{"formula": "rhombohedral MgCrN2", "sg": "R-3m", "case": "(10-14) surface plane", "xc": "r²SCAN", "work function [eV]": 3.96}
{"formula": "tetragonal BaSrTc2O6", "sg": "P4/mmm", "xc": "HSE", "calculated band gap [eV]": 2.86}
{"formula": "PtS", "sg": "I4/mmm", "xc": "derived from DFT (r2SCAN)", "band gap of the r2SCAN run from which G0W0 starts [eV]": 0.31}
{"formula": "tetragonal Mn3InAl5", "sg": "P4/nmm", "xc": "r²SCAN", "density [g/cm³]": 4.94, "energy above competing phases [meV/atom]": 32, "cohesive energy [eV/atom]": 3.56, "states at Fermi level [per eV per atom]": 0.34}
{"formula": "Ba3MoO5", "sg": "I4/mcm", "xc": "r²SCAN", "net magnetic moment [μB per atom]": 0.00}
{"formula": "monoclinic VTe2", "sg": "C2/m", "xc": "r2SCAN+rVV10", "remark": "the magnetic order is undecided", "largest atomic moment [μB]": 1.55, "magnetisation [T]": 0.20, "size of the spin polarisation at Fermi level [%]": 57, "lead of parallel spins over the best other order [meV per magnetic atom]": 2.3}
{"formula": "cubic LuCu7O12", "sg": "Im-3", "xc": "r²SCAN", "largest atomic moment [μB]": 0.76, "magnetisation [T]": 0.00, "lead of parallel spins over the best other order [meV per magnetic atom]": -102}
{"formula": "ScNbFe3Ni", "sg": "R3m", "xc": "revTPSS", "net magnetic moment [μB per atom]": 0.00}
{"formula": "TiNbNi2", "sg": "Pmmn", "xc": "r²SCAN", "calculated band gap [eV]": 0.00}
{"formula": "monoclinic YMn2Co", "sg": "P2/c", "xc": "r²SCAN", "largest atomic moment [μB]": 3.49, "magnetisation [T]": 0.00, "size of the spin polarisation at Fermi level [%]": 0.00, "lead of parallel spins over the best other order [meV per magnetic atom]": -40}
{"formula": "trigonal Si2Sb3", "sg": "P-3m1", "xc": "r2SCAN+rVV10", "volume [Å³ per atom]": 29.5}
{"formula": "orthorhombic LuGa3O6", "sg": "Pca2_1", "xc": "r²SCAN", "calculated least direct gap [eV]": 3.31}
{"formula": "tetragonal CaV2P2", "sg": "I4/mmm", "xc": "r²SCAN", "formation energy [eV per atom]": -0.97}
{"formula": "CrSBr", "sg": "P-3m1", "xc": "r2SCAN+rVV10", "formation energy [eV per atom]": -1.02}
{"formula": "triclinic Ti2VTeSe4", "sg": "P-1", "xc": "r2SCAN+rVV10", "formation energy [eV per atom]": -1.15}
{"formula": "monoclinic InGa2AlO6", "sg": "P2_1/m", "xc": "r²SCAN", "calculated band gap [eV]": 3.13}
{"formula": "monoclinic BaCaPtAs2", "sg": "C2/m", "case": "no spin", "xc": "r²SCAN", "density [g/cm³]": 6.71, "cohesive energy [eV/atom]": 4.24, "states at Fermi level [per eV per atom]": 0.202}
{"formula": "hexagonal Tl2S", "sg": "P6_3/mmc", "xc": "r2SCAN+rVV10", "volume [Å³ per atom]": 30.5, "observed": "Tl2S (R3): volume = 28.71 Å³/atom (diffraction)"}
{"formula": "orthorhombic AlMo(BO3)2", "sg": "Pnn2", "xc": "r2SCAN+DMFT at 600 K, paramagnetic", "largest instantaneous local moment along one axis by DMFT [μB]": 2.99, "paramagnet's largest lasting local moment along one axis by DMFT [μB]": 2.90}
{"formula": "tetragonal VO2", "sg": "I-4", "xc": "r2SCAN+U", "density [g/cm³]": 2.01, "energy above competing phases [meV/atom]": 128, "observed": "VO2 (P21/c): density = 4.65 g/cm³"}
{"formula": "monoclinic Ta3Fe2Si", "sg": "P2/m", "xc": "r²SCAN", "volume [Å³ per atom]": 14.5}
{"formula": "tetragonal LaCr3", "sg": "P4/nmm", "xc": "r²SCAN", "formation energy [eV per atom]": 0.33}
{"formula": "triclinic Au3SbSe4", "sg": "P-1", "xc": "r2SCAN+rVV10", "calculated band gap [eV]": 0.59}
{"formula": "orthorhombic Cu2PdSi", "sg": "Pmmn", "case": "no spin", "xc": "r²SCAN", "volume [Å³ per atom]": 12.5}
{"formula": "PbAu2O5", "sg": "Imma", "xc": "r2SCAN+rVV10", "density [g/cm³]": 8.90, "energy above competing phases [meV/atom]": 183, "cohesive energy [eV/atom]": 3.50}
{"formula": "SnSbTe", "sg": "R-3m", "xc": "r2SCAN+rVV10", "shear modulus [GPa]": 10, "Young's modulus [GPa]": 25}
{"formula": "tetragonal HgCd2BeTe4", "sg": "I-42m", "xc": "r2SCAN+rVV10", "net magnetic moment [μB per atom]": 0.00}
{"formula": "rhombohedral ScInF6", "sg": "R-3", "xc": "HSE", "calculated band gap [eV]": 8.37}
{"formula": "orthorhombic K4BN2Cl", "sg": "Pmm2", "xc": "r²SCAN", "formation energy [eV per atom]": -0.96}
{"formula": "orthorhombic Sr5ZnP4", "sg": "Pnma", "case": "no spin", "xc": "r²SCAN", "volume [Å³ per atom]": 27.1}
{"formula": "trigonal RuIrTeO6", "sg": "P312", "xc": "r2SCAN+rVV10", "volume [Å³ per atom]": 10.8}
{"formula": "orthorhombic SiSCl2", "sg": "Pna2_1", "xc": "SCAN", "formation energy [eV per atom]": -1.19}